hybrid DFT (HSE06) predicts that MgCd₃Sn₂O₈ (Imm2) has a calculated widest gap near the Fermi level of 2.324 eV and a calculated gap between filled and empty levels of 2.324 eV.
DFT (r2SCAN) gives Mg2Cd4Zn2PTe7 (R3m) (middle pair) a calculated widest gap near the Fermi level of 1.525 eV and a calculated gap between filled and empty levels of 0.000 eV.
hybrid DFT (HSE06) gives the Au_Sn defect in cadmium stannate (Pbam) (1 out of 4) (remark: doubtful: the cell isn't fully relaxed) a calculated widest gap near the Fermi level of 0.806 eV, a calculated gap between filled and empty levels of 0.806 eV, a net spin moment of the cell of 1 μB and a largest spin moment on one atom of 0.399 μB.
DFT (r2SCAN) predicts that the Cl_O defect in Sr₅Bi₂O₂ (P4/mmm) (1 out of 8) has a calculated widest gap near the Fermi level of 1.107 eV and a calculated gap between filled and empty levels of 0.000 eV.
v2-sregTM predicts that Si substituting for O in scheelite-type CaMoO4 (I41/a) (1 in 16) (remark: doubtful: the moment doesn't fit the electron count, so bands are partly filled on this k-mesh) has a calculated widest gap near the Fermi level of 1.298 eV and a calculated gap between filled and empty levels of 0.000 eV. When undoped CaMoO4 (tetragonal scheelite, I41/a) is measured, the band gap is 3.79 eV (powder, UV-vis diffuse reflectance).
hybrid DFT (HSE06) gives Rb₃InI₄ (Cmmm) a calculated widest gap near the Fermi level of 3.751 eV and a calculated gap between filled and empty levels of 3.751 eV.
DFT (r2SCAN) gives the Hg_Ag defect (8-fold site) in Ag₂ZnAlF₇ (Imma) (1 out of 8) a calculated widest gap near the Fermi level of 1.137 eV and a calculated gap between filled and empty levels of 0.267 eV.
DFT (r2SCAN) gives Ga6As5Sb (Pmm2) a calculated widest gap near the Fermi level of 0.488 eV and a calculated gap between filled and empty levels of 0.488 eV.
GW (G0W0@HSE06) gives chalcopyrite ZnSnAs2 (I-42d) a calculated widest gap near the Fermi level of 0.684 eV and a calculated gap between filled and empty levels of 0.684 eV. As measured, ZnSnAs2 (I-42d) has a band gap of 0.59 eV (single crystal).
hybrid DFT (HSE06) predicts that a neutral O vacancy (site 1 of 5) in AgBiW2O8 (C2/m) (24-atom cell) has a calculated widest gap near the Fermi level of 2.345 eV and a calculated gap between filled and empty levels of 2.345 eV.
vdW-DF2 predicts that SiO2 (Im-3m) has a calculated widest gap near the Fermi level of 6.220 eV and a calculated gap between filled and empty levels of 6.220 eV. As measured, SiO2 (amorphous) has a band gap of 8.9 eV (approximate).
hybrid DFT (HSE06) gives the Co_Ge defect in germanium diselenide (I-42d) (1 out of 10) (remark: doubtful) a calculated widest gap near the Fermi level of 0.607 eV. As measured, undoped GeSe2 (amorphous, glass) has an optical gap of 2.24 eV (approximate).